* wurtzite BP: PET-OMat-S+D3(BJ) (machine-learned potential) V/N 11.4 A^3/atom; vs measured: BP (F-43m): volume = 11.68 Å³/atom (diffraction)
* rhombohedral CoCuSi4 [R-3m], (0001)-plane biaxial strain: +1.5%: PBE V/N 14.2 A^3/atom